Computed values

We ran r2SCAN on CaP3 in P-1 and found that its pressure coefficient dω/dp of the highest optical phonon is 4.4 cm-1/GPa, its mode gamma of the highest-energy phonon is 0.51, its lowest mode gamma of vibrations at 50 cm-1 or higher is -0.5 and its elastic bulk modulus is 54 GPa.
We ran r2SCAN on Ge(TeO$_{3}$)$_{2}$ in P2$_{1}$/c, #14 and found that its pressure coefficient dω/dp of the highest optical phonon is -4.5 cm-1/GPa, its mode gamma of the highest-energy phonon is -0.20, its lowest mode gamma of vibrations at 50 cm-1 or higher is -0.23 and its elastic bulk modulus is 36 GPa.
When Mg6Ni16As7 in Fm-3m is calculated with r2SCAN, the pressure coefficient dω/dp of the highest optical phonon is 4.7 cm-1/GPa, the mode gamma of the highest-energy phonon is 2.30, the lowest mode gamma of vibrations at 50 cm-1 or higher is 1.33 and the elastic bulk modulus is 150 GPa.
We ran r2SCAN on antifluorite dimagnesium carbide and found that its pressure coefficient dω/dp of the highest optical phonon is 8.2 cm-1/GPa, its mode gamma of the highest-energy phonon is 1.95, its lowest mode gamma of vibrations at 50 cm-1 or higher is 1.1 and its elastic bulk modulus is 98 GPa. Experimentally, it has a bulk modulus of 87 GPa (cubic).
When SiTeSe in C2/m, #12 is calculated with r²SCAN+rVV10, the pressure coefficient dω/dp of the highest optical phonon is 6.9 cm-1/GPa, the mode gamma of the highest-energy phonon is 0.23, the lowest mode gamma of vibrations at 50 cm-1 or higher is -0.1 and the elastic bulk modulus is 17 GPa.
When Sc$_{6}$Ru$_{7}$Al$_{16}$ in Fm$\bar{3}$m, #225 is calculated with r2SCAN, the pressure coefficient dω/dp of the highest optical phonon is 4.8 cm-1/GPa, the mode gamma of the highest-energy phonon is 1.76, the lowest mode gamma of vibrations at 50 cm-1 or higher is 1.1 and the elastic bulk modulus is 139 GPa.
When TiPd2 in I4/mmm is calculated with r2SCAN, the pressure coefficient dω/dp of the highest optical phonon is 2.2 cm-1/GPa, the mode gamma of the highest-energy phonon is 1.80, the lowest mode gamma of vibrations at 50 cm-1 or higher is 1.8 and the elastic bulk modulus is 176 GPa.
We ran r2SCAN on Sr3In(BO3)3 in R-3 and found that its pressure coefficient dω/dp of the highest optical phonon is 5.7 cm-1/GPa, its mode gamma of the highest-energy phonon is 0.38, its lowest mode gamma of vibrations at 50 cm-1 or higher is -0.08 and its elastic bulk modulus is 88 GPa.
When DyIrSi in Pnma is calculated with r2SCAN, the pressure coefficient dω/dp of the highest optical phonon is 3.5 cm-1/GPa, the mode gamma of the highest-energy phonon is 1.48, the lowest mode gamma of vibrations at 50 cm-1 or higher is 1.36 and the elastic bulk modulus is 155 GPa.
When ScSn$_{2}$ in I4$_{1}$/amd, #141 is calculated with r2SCAN, the pressure coefficient dω/dp of the highest optical phonon is 5.8 cm-1/GPa, the mode gamma of the highest-energy phonon is 1.74, the lowest mode gamma of vibrations at 50 cm-1 or higher is 1.3 and the elastic bulk modulus is 67 GPa.
We ran r2SCAN on Mo$_{2}$Ga$_{2}$C in P6$_{3}$/mmc, #194 and found that its pressure coefficient dω/dp of the highest optical phonon is 4.8 cm-1/GPa, its mode gamma of the highest-energy phonon is 1.30, its lowest mode gamma of vibrations at 50 cm-1 or higher is 0.32 and its elastic bulk modulus is 166 GPa. In the lab, it shows a bulk modulus of 139 GPa (synchrotron X-ray diffraction in a diamond anvil cell).
We ran r2SCAN on Mg$_{6}$ZrO$_{8}$ in Fm$\bar{3}$m, #225 and found that its pressure coefficient dω/dp of the highest optical phonon is 2.6 cm-1/GPa, its mode gamma of the highest-energy phonon is 0.51, its lowest mode gamma of vibrations at 50 cm-1 or higher is 0.51 and its elastic bulk modulus is 137 GPa.
We ran r²SCAN+U on BaV$_{4}$O$_{9}$ in P2/c, #13 and found that its pressure coefficient dω/dp of the highest optical phonon is 5.2 cm-1/GPa, its mode gamma of the highest-energy phonon is 0.41, its lowest mode gamma of vibrations at 50 cm-1 or higher is 0.1 and its elastic bulk modulus is 78 GPa.
When bulk Janus 3R-molybdenum sulfide selenide is calculated with r²SCAN+rVV10, the pressure coefficient dω/dp of the highest optical phonon is 2.2 cm-1/GPa, the mode gamma of the highest-energy phonon is 0.20, the lowest mode gamma of vibrations at 50 cm-1 or higher is 0.2 and the elastic bulk modulus is 39 GPa.
When Heusler Pd$_{2}$ZrIn is calculated with r2SCAN, the pressure coefficient dω/dp of the highest optical phonon is 2.4 cm-1/GPa, the mode gamma of the highest-energy phonon is 2.20, the lowest mode gamma of vibrations at 50 cm-1 or higher is 2.2 and the elastic bulk modulus is 151 GPa.
We ran r²SCAN+rVV10 on SnGeOF$_{2}$ in C2/m, #12 and found that its pressure coefficient dω/dp of the highest optical phonon is 8.1 cm-1/GPa, its mode gamma of the highest-energy phonon is 0.23, its lowest mode gamma of vibrations at 50 cm-1 or higher is -0.46 and its elastic bulk modulus is 19 GPa.
When SrIrO$_{4}$ in C2/c, #15 is calculated with r2SCAN, the pressure coefficient dω/dp of the highest optical phonon is 1.9 cm-1/GPa, the mode gamma of the highest-energy phonon is 0.17, the lowest mode gamma of vibrations at 50 cm-1 or higher is -1.0 and the elastic bulk modulus is 68 GPa.
When La$_{4}$N$_{2}$Te$_{2}$S in C2/m, #12 is calculated with r²SCAN+rVV10, the pressure coefficient dω/dp of the highest optical phonon is 2.7 cm-1/GPa, the mode gamma of the highest-energy phonon is 0.28, the lowest mode gamma of vibrations at 50 cm-1 or higher is 0.11 and the elastic bulk modulus is 57 GPa.
When YMoB4 in Pbam is calculated with r2SCAN, the pressure coefficient dω/dp of the highest optical phonon is 5.7 cm-1/GPa, the mode gamma of the highest-energy phonon is 1.45, the lowest mode gamma of vibrations at 50 cm-1 or higher is 0.85 and the elastic bulk modulus is 220 GPa.
When CoNb$_{4}$S$_{8}$ in P6$_{3}$/mmc, #194 is calculated with r2SCAN, the pressure coefficient dω/dp of the highest optical phonon is 4.0 cm-1/GPa, the mode gamma of the highest-energy phonon is 0.68, the lowest mode gamma of vibrations at 50 cm-1 or higher is 0.33 and the elastic bulk modulus is 72 GPa.
We ran r²SCAN+rVV10 on SnF$_{4}$ (tin tetrafluoride) in I4/mmm, #139 and found that its pressure coefficient dω/dp of the highest optical phonon is 1.6 cm-1/GPa, its mode gamma of the highest-energy phonon is 0.11, its lowest mode gamma of vibrations at 50 cm-1 or higher is -0.6 and its elastic bulk modulus is 45 GPa.
We ran r²SCAN+U on CaMn$_{2}$SnO$_{6}$ in R3, #146 and found that its pressure coefficient dω/dp of the highest optical phonon is 3.0 cm-1/GPa, its mode gamma of the highest-energy phonon is 0.71, its lowest mode gamma of vibrations at 50 cm-1 or higher is 0.5 and its elastic bulk modulus is 142 GPa.
When Sm2MnGa6 in Fm-3m is calculated with r2SCAN, the pressure coefficient dω/dp of the highest optical phonon is 5.8 cm-1/GPa, the mode gamma of the highest-energy phonon is 1.85, the lowest mode gamma of vibrations at 50 cm-1 or higher is 1.4 and the elastic bulk modulus is 80 GPa.
When CrGa$_{4}$ in Im$\bar{3}$m, #229 is calculated with r2SCAN, the pressure coefficient dω/dp of the highest optical phonon is 6.2 cm-1/GPa, the mode gamma of the highest-energy phonon is 1.84, the lowest mode gamma of vibrations at 50 cm-1 or higher is -1.0 and the elastic bulk modulus is 100 GPa.